Calculations on BaFeO3 in R3m with DFT (r2SCAN) yield a formation enthalpy of -2.26 eV per atom.
With DFT (r2SCAN), we obtain for magnetoplumbite-type PbAl12O19 a formation enthalpy of -3.17 eV per atom.
Calculations on Pb4CdO4I2 in C2/m with r2SCAN+rVV10 yield a formation enthalpy of -1.16 eV per atom.
Calculations on ThRu2 in Fd-3m with DFT (PBE) yield a formation enthalpy of -0.29 eV per atom. In the lab, it shows a formation enthalpy of -86.69 kJ/mol (high-temperature direct synthesis calorimetry).
With DFT (r2SCAN), we obtain for GdNi5 in P6/mmm a formation enthalpy of -0.27 eV per atom. Experimentally, it has a formation enthalpy of -165 kJ/mol (powder, direct synthesis calorimetry).
With DFT-LDA, we obtain for ReAlSi in Cmcm a formation enthalpy of -0.49 eV per atom.
With DFT (PBE), we obtain for BaSn2 in P-3m1 a formation enthalpy of -0.60 eV per atom.
With r2SCAN+U, we obtain for NaMoO3 in Pm-3m a formation enthalpy of -2.05 eV per atom.
Calculations on Zr6Au2O in I4/mmm with DFT (PBE) yield a formation enthalpy of -0.90 eV per atom.
Calculations on Ta4Si5As3 in P4mm with DFT (r2SCAN) yield a formation enthalpy of -0.50 eV per atom.
Calculations on EuSi2F in R-3m with DFT (r2SCAN) yield a formation enthalpy of -1.65 eV per atom.
With r2SCAN+rVV10, we obtain for NaLuSe2 in R-3m a formation enthalpy of -1.94 eV per atom.